Q: What does PBEsol+D3(BJ) give for antifluorite Mg2Si (+2% (111) biaxial strain, out-of-plane dimension fixed) (remark: without LO-TO splitting)?
A: The top optical phonon is 296 cm⁻¹.
Experimentally, unstrained Mg2Si (Fm-3m) has a highest zone-centre phonon of 267 cm⁻¹ (at 300 K).

Q: What does HSE06 give for Ta2GeSi3 (P4/nmm)?
A: The density of states within about 0.4 eV of the Fermi level is 0.231 states/eV per atom.

Task: estimate the PBEsol result for Rb2H2S (C2/c) (same cell size and shape as K2H2S).
Answer: computed band gap 3.3 eV

Q: What does PBEsol give for YCo2BGe (I4mm)?
A: The bulk modulus is 145 GPa.

Q: What does r2SCAN give for CsYSTe (R3m)?
A: The energy of formation is -1.9 eV per atom.

Task: estimate the HSE06 result for FrKF2 (R-3m).
Answer: computed band gap 6.9 eV

Q: What does HLE17 give for CsCl-type FeV ((001) in-plane biaxial strain of -3%) (remark: doubtful)?
A: The density of states within about 0.2 eV of the Fermi level is 1.077 states/eV per atom, the mean Fermi velocity is 3.984 10⁵ m/s and the largest spin moment on one atom is 2.430 μB.
Measurements on unstrained FeV (Pm-3m) find an ordered moment of 0.9 μB (for Fe, ordered alloy, sublattice average, slight atomic disorder, neutron diffraction).

Q: What does PET-OMAD-S (machine-learned potential) give for TaPt (Cmcm) (+3% (010) biaxial strain, out-of-plane dimension fixed)?
A: The energy relative to the unstrained cell is 44.73 meV/atom and the mean in-plane stress, positive in tension is 13.82 GPa.

Q: What does PBEsol give for SrYZn4 (Immm)?
A: The elastic Debye temperature is 262.6 K.

Q: What does r2SCAN give for Ag3BiSe4 (P-43m)?
A: The volume is 28 Å³ per atom.

Task: estimate the r2SCAN result for MgZn3Te4 (Pm).
Answer: energy of formation -0.7 eV per atom

Task: estimate the PBEsol result for Cs2KAlH6 (Fm-3m).
Answer: static permittivity 8

Task: estimate the HSE06+D3(BJ) result for SnS2 (R-3m) (remark: without LO-TO splitting).
Answer: top optical phonon 377 cm⁻¹
Experimentally, SnS2 (P-3m1) has a highest zone-centre phonon of 339 cm⁻¹ (single crystal, room-temperature far-infrared reflectivity).

Q: What does r2SCAN give for ScGe2NbO6 (Amm2)?
A: The volume is 14 Å³ per atom.

Q: What does PBEsol give for Rb5CuO2Te (P4/mmm)?
A: The bulk modulus is 22 GPa.

Q: What does r2SCAN give for Al2B2P3As (P3m1) (+3% shear strain between [0001] and [11-20])?
A: The energy relative to the unstrained cell is 2.307 meV/atom and the shear stress is 1.499 GPa.